At the DFT (r2SCAN) level, B7N3P3As (Imm2) (+0.8% axial strain in the [001] direction) shows a calculated E_g^dir of 0.567 eV.
According to rev-vdW-DF2, SbAs3Se6 (P21/m) (+1.6% axial strain in the [100] direction) has a calculated E_g^dir of 0.629 eV.
At the HLE16 level, Ag2SbInTe4 (C2) (on the lattice of Ag2SbGaTe4) shows a calculated E_g^dir of 1.361 eV.
At the BLYP level, Mg4Zn3O7 (R3m) shows a calculated E_g^dir of 2.611 eV.
According to hybrid DFT (HSE06), In2Al2P3Sb (R3m) has a calculated E_g^dir of 0.296 eV.
At the B3LYP level, SrAg2GeS2Se2 (P1) (-3% (010) biaxial strain, out-of-plane dimension fixed) shows a calculated E_g^dir of 1.490 eV.
At the rev-vdW-DF2 level, C2HgN2O2 (Cmce) (at a pressure of 3 GPa) shows a calculated E_g^dir of 3.400 eV. When C2HgN2O2 (Cmce) at ambient pressure is measured, the optical gap is 4.4 eV (optical measurement).
According to GW (G0W0 from HSE06), Y3AlTe6 (R-3) has a calculated E_g^dir of 2.099 eV.
According to r2SCAN0, WMoO6 (R3m) (-1.5% (0001) biaxial strain, out-of-plane dimension fixed) has a calculated E_g^dir of 4.246 eV.
At the DD-RSH-CAM level, WO3 (P-421m) (+1.5% (110) biaxial strain) shows a calculated E_g^dir of 3.016 eV. When unstrained WO3 (P21/c) is measured, the smallest direct gap is 3.5 eV (direct optical gap, photoelectrochemical).
According to B1WC, black orthorhombic CsPbI3 has a calculated E_g^dir of 3.330 eV.
According to hybrid DFT (HSE06), NaScS2 (P63/mmc) has a calculated E_g^dir of 3.480 eV.